First-principles data

As2S2.688Se0.312 in P21/c, monoclinic, random solid solution by hybrid DFT (HSE06) → calculated fundamental gap including spin–orbit effects 2.62 eV, calculated E_g (direct) 2.88 eV, calculated bowing constant of the band gap 0.32 eV
YSc3O6 in P21/m, monoclinic, yttrium on the scandium site (Y(Sc)), 2e position (0.68, 0.25, 0.01), grown under conditions most conducive to this defect by r2SCAN with HSE06 band edges → midgap formation energy 0.15 eV
CaGe4O9 in C2, neutral O vacancy, site 4c at 0.2 0.42 0.49, O-rich by DFT (r2SCAN) → defect formation enthalpy ΔH_f 3.6 eV
alpha-GeS, missing sulfur atom (v(S)), at the chemical potential limit most favorable to the defect by r2SCAN+rVV10 with HSE06 band edges (remark: further charges may be stable) → defect formation energy ΔH_D,q (q = +2, E_F = E_V) 0.98 eV, defect formation energy ΔH_D,q (q = +1, E_F = E_V) 1.33 eV, defect formation energy ΔH_D,q (q = 0, E_F = E_V) 1.83 eV, defect formation energy ΔH_D,q (q = -1, E_F = E_V) 2.83 eV, defect formation energy ΔH_D,q (q = -2, E_F = E_V) 3.98 eV
BiB2O4F in P32, trigonal, substitutional beryllium on the boron site (Be(B)), Wyckoff position 3a (0.02, 0.4, 0.45) by r2SCAN with HSE06 band edges (remark: further charges may be stable) → unpaired electron number in the q = 0 state 1, unpaired electron number in the q = -1 state 0.00
CuAu-type In0.5Ga0.5As, substitutional magnesium on the indium site (Mg(In)) by DD-RSH-CAM → acceptor ionization energy (0/-1) 0.02 eV, (0/-1) defect level below the bottom of the conduction band 0.77 eV
(100) BaNi(SO4)2 surface in C2/m, monoclinic, top layer O, then O and S by r2SCAN+U → occupied surface-state energy referenced to the valence band top 0.30 eV, unoccupied surface-state position below the conduction band edge 0.65 eV, mean of the two principal surface stresses (tension positive) 0.8 N/m
(100) CsCl-type MgAu surface, top layer Au, then Mg by DFT (r2SCAN) → E_vac − E_F 4.7 eV
(110) Ba3Se4I2 surface in C2/c, monoclinic, top layer I, then Se by r2SCAN+rVV10 → E_vac − E_F 5.4 eV
chalcopyrite AgGaSe2 in I-42d, tetragonal, gallium on the silver site (Ga(Ag)) by r2SCAN with HSE06 band edges (remark: further charges may be stable) → free-to-bound emission linewidth at 300 K (hole capture in charge state +1) 0.35 eV
(111) NaCl-type MnTe surface, top layer a half layer of Mn, then Te, from the bulk band edges by hybrid DFT (HSE06) → ionization potential (IP) 5.6 eV [expt.: MnTe (P63mc): ionisation energy 5 eV (film, UPS work function plus XPS valence-band maximum)]
(101) B2AsP surface in I-42d, tetragonal, top layer a half layer of B, then As, from the bulk band edges by hybrid DFT (HSE06) → ionization potential (IP) 5.4 eV
Ag3Sn2Si3P6 in I-43m, cubic, missing silicon atom (v(Si)), at the chemical potential limit most favorable to the defect by r2SCAN with HSE06 band edges → defect formation energy ΔH_D,q (q = -4, E_F = E_V) 2.61 eV
Hf3Cu4Si2 in P-62m, hexagonal, isolated In solute atom by DFT (r2SCAN) (remark: it replaces Cu; with a chemical potential of -0.13 eV for the replaced atom) → ΔH_sol (elemental solute reference) 0.51 eV
anatase (TiO2), substitutional aluminum on the titanium site next to substitutional nitrogen on the oxygen site (Al(Ti)–N(O)) by hybrid DFT (HSE06) (remark: Al_Ti–N_O(+6) may not be converged; the host may rearrange around Al_Ti(+1); the host may rearrange around N_O(+7); N_O(+7) may not be converged) → E_b (Fermi level at the host's own trapped hole's level, positive if bound) 1.52 eV
cubic AlAs, substitutional magnesium on the aluminum site (Mg(Al)) by r2SCAN with HSE06 band edges (remark: further charges may be stable) → unpaired electron number in the q = 0 state 1, unpaired electron number in the q = -1 state 0.00
YCuS2 in Pnma, orthorhombic, missing sulfur atom (v(S)), Wyckoff site 4c, atomic coordinates 0.3, 0.25, 0.26 by hybrid DFT (HSE06) (remark: further charges may be stable) → (+2/0) defect level above the top of the valence band 1.29 eV, (+2/0) defect level below the bottom of the conduction band 1.38 eV
garnet Y3Al5O12, interstitial indium diffusion, charge state +3 by DFT (r2SCAN) → migration energy (E_m) for three-dimensional transport 1.31 eV
α-quartz GeO2, interstitial fluorine diffusion, charge state +1 by CCSD(T) embedded in RPA+ (remark: A doubles amplitude reaches 0.16, so one determinant may be a poor start; this method missed its lab check) → diffusion barrier along [0 0 1] 1.45 eV
(01-12) ordered Ba0.5Ca0.5AgAs surface in P-3m1, trigonal, top layer Ag, then As, from the bulk band edges by r2SCAN+rVV10 → ionization potential (IP) 2.9 eV
ordered Sr2.5Ca0.5AlO4F in Fmm2, orthorhombic, substitutional chromium on the aluminum site (Cr(Al)) by hybrid DFT (HSE06) → acceptor ionization energy (0/-1) 4.24 eV, (0/-1) defect level below the bottom of the conduction band 1.75 eV, (-1/-2) defect level above the top of the valence band 5.23 eV, (-1/-2) defect level below the bottom of the conduction band 0.76 eV
Ta2Pt3Se8 in Pbam, interstitial H, in the growth that favours it most by r2SCAN with HSE06 band edges → midgap formation energy 0.74 eV
orthorhombic BiB3O6, substitutional tin on the bismuth site (Sn(Bi)), at the chemical potential limit most favorable to the defect by r2SCAN with HSE06 band edges → midgap formation energy 0.90 eV
(0001) PbSb2O6-type CaSb2O6 surface in P-31m, trigonal, top layer a half layer of Ca, then 3 O, from the bulk band edges by hybrid DFT (HSE06) → electron affinity 1.9 eV